Simulation summary

formula & symmetry & system & method & result & observed \\
\hline
C2 Ge3 Si3 & P3m1 & - & PET-OMAD-S (machine-learned potential) & volume per atom 17.3 Å³/atom & - \\
Al7 As6 P1 & R3 & - & PBEsol & polycrystalline transverse sound velocity 3.381 km s⁻¹; θ_D^el 396.9 K & - \\
Sr2HfTiO6 & Fm-3m & -2% biaxial strain in the (001) plane & PBEsol & mean in-plane stress σ_∥ (positive = tensile) -8.898 GPa & - \\
Co1 Ge1 Ni1 Si1 & Pmn21 & -2.25% axial strain along [100] at fixed cross-section & PBE & DOS within ~0.2 eV of E_F 0.370 states/eV per atom & - \\
WMo & C2/m & +1.5% uniaxial strain along [010] & PBEsol & volume per atom 15.6 Å³/atom & - \\
Zn2SSe & P3m1 & -1.5% biaxial strain in the (0001) plane & LDA & lattice parameter a 3.781 Å; lattice parameter c 6.377 Å; density 5.084 g/cc; average nearest-neighbor distance 2.314 Å; shortest S nearest-neighbour distance 2.289 Å; maximum distance from S to its first-shell neighbors 2.308 Å & - \\
9R Li & R-3m & - & PET-MAD-S 1.6 (machine-learned potential) & volume per atom 21.1 Å³/atom & volume 21.06 Å³/atom (20 K, diffraction) \\
Ga1 In1 S1 Se1 & R3m & uniaxially strained by +1.5% along [11-20] & PBE+D3(BJ) & lowest zone-center optical phonon frequency (negative if imaginary) 48.65 cm⁻¹ & - \\